Computed values

Within r2SCAN+rVV10, InSbTe (Pnma, no. 62) is found to have a ρ of 6.03 g/cm^3 and an atomization energy per atom of 2.95 eV atom⁻¹.
TaTi₄ (P1̄, no. 2) was studied in DFT-r2SCAN, where its maximum local moment m_max equals 0.89 μB, its saturation magnetisation μ_0M_s equals 0.00 T, its spin polarization ratio at the Fermi energy (absolute value) equals 0.00 % and its magnetic energy difference ΔE = E_other − EFM (lowest-energy other order) equals -17 meV per magnetic atom.
Within DFT-r2SCAN, O₆PbY₂Zr (R3, no. 146) is found to have a ρ of 6.37 g/cm^3, an E_compound − E_competing phases of 100 meV atom⁻¹ and an atomization energy per atom of 6.61 eV atom⁻¹.
NiCoIr2O6 (P21/m) was studied in r2SCAN+U, where its theoretical minimum vertical gap between the valence and conduction bands equals 0.24 eV.
B₂CrTaV (I4/m, no. 87) was studied in DFT-r2SCAN, where its V/N equals 10 Å³ per atom.
Within DFT-r2SCAN, Ba2RhNbO6 (Fm-3m) is found to have a modulus of rigidity of 99 GPa and a Young's modulus E of 250 GPa.
Within r2SCAN+U+rVV10, CoF₆Mo (R3̄, no. 148) is found to have a V/N of 13 Å³ per atom.
Within DFT-r2SCAN, Y2CrMnC4 (Pmm2) is found to have a V/N of 13 Å³ per atom.
Within r2SCAN+rVV10, HfGeF8 (Cmmm) is found to have a V/N of 12 Å³ per atom.
H₃Hf₂Mn₃Si (R3m, no. 160) was studied in DFT-r2SCAN, where its ρ equals 9.63 g/cm^3, its E_compound − E_competing phases equals 68 meV atom⁻¹, its atomization energy per atom equals 4.17 eV atom⁻¹ and its DOS at EF equals 0.41 per eV per atom.
InSbSn₂ (Pmmn, no. 59) was studied in r2SCAN+rVV10, where its modulus of rigidity equals 23 GPa and its Young's modulus E equals 59 GPa.
Ni11Sb (P-3m1) was studied in DFT-r2SCAN, where its bulk modulus B0 equals 200 GPa.
Within r2SCAN+rVV10, the (001) surface of CuFe2GeC2O4F12 (C2/c) (remark: may be polar) is found to have a surface energy γ of 0.6 J/m2.
Cu₃NbO₄ (P1, no. 1) was studied in DFT-r2SCAN, where its formation enthalpy equals -1.4 eV atom⁻¹.
Ca₂O₅Sc₂ (P2₁/m, no. 11) was studied in DFT-r2SCAN, where its ρ equals 3.75 g/cm^3, its E_compound − E_competing phases equals 64 meV atom⁻¹ and its atomization energy per atom equals 6.46 eV atom⁻¹.
Within r2SCAN+rVV10, Cr₂Se₆ZnZr (Imma, no. 74) is found to have a maximum local moment m_max of 2.90 μB, a saturation magnetisation μ_0M_s of 0.16 T and a magnetic energy difference ΔE = E_other − EFM (lowest-energy other order) of -5 meV per magnetic atom.
Within HSEsol, CsLi₅Te₃ (P4₂/mnm, no. 136) (spin-restricted) is found to have a theoretical bandgap energy of 2.5 eV.
Within DFT-r2SCAN, CdF₂O₂Te (P2/c, no. 13) is found to have a magnetic moment per atom of 0.0 μB per atom.
Within DFT-r2SCAN, Ca₂In₂N₄Sr (I4₁/acd, no. 142) (spin-restricted) is found to have a theoretical bandgap energy of 1.2 eV.
Within DFT-r2SCAN, Ca₃O₅Ti (C2/m, no. 12) is found to have a V/N of 14 Å³ per atom.
Within r2SCAN+U, Cu₅FeO₁₃Rh₆ (Pmn2₁, no. 31) is found to have a formation enthalpy of -1.0 eV atom⁻¹.
AlInO (P1, no. 1) was studied in DFT-r2SCAN, where its theoretical bandgap energy equals 0.0 eV.
Mn₂NiO₁₀Sb₂ (P4₂/mnm, no. 136) was studied in r2SCAN+U, where its bulk modulus B0 equals 219 GPa.
Al₂HfNd (P6₃/mmc, no. 194) was studied in DFT-r2SCAN, where its formation enthalpy equals -0.4 eV atom⁻¹.
Within optB86b-vdW, Bi₂O₅Ti (P4mm, no. 99) is found to have a formation enthalpy of -1.9 eV atom⁻¹.
Hg₂PoS (F4̄3m, no. 216) was studied in r2SCAN+rVV10, where its ρ equals 8.46 g/cm^3, its E_compound − E_competing phases equals 103 meV atom⁻¹, its atomization energy per atom equals 1.79 eV atom⁻¹ and its DOS at EF equals 0.16 per eV per atom.
Within DFT-HSE06, Al₂BeO₄ (Fd3̄m, no. 227) is found to have a theoretical bandgap energy of 8.6 eV. Experimentally, Al2BeO4 (chrysoberyl, Pnma) has a band gap of 9.0 eV (single crystal).
Within r2SCAN+rVV10, MnTe₂Ti (P3̄m1, no. 164) is found to have a maximum local moment m_max of 4.28 μB, a saturation magnetisation μ_0M_s of 0.00 T, a spin polarization ratio at the Fermi energy (absolute value) of 0.00 % and a magnetic energy difference ΔE = E_other − EFM (lowest-energy other order) of -122 meV per magnetic atom.
Within DFT-r2SCAN, half-Heusler RuSbZr is found to have a V/N of 21 Å³ per atom.
Within DFT-HSE06, AgInSe₂ (R3̄m, no. 166) is found to have a theoretical bandgap energy of 0.1 eV. Measurements on AgInSe2 (I-42d) find a band gap of 1.2 eV (powder, optical band gap).
CrCuMgSnVZn (C2/m, no. 12) was studied in DFT-r2SCAN, where its V/N equals 16 Å³ per atom.
Within DFT-r2SCAN, Al₃BC₃ (Pnma, no. 62) is found to have a magnetic moment per atom of 0.0 μB per atom.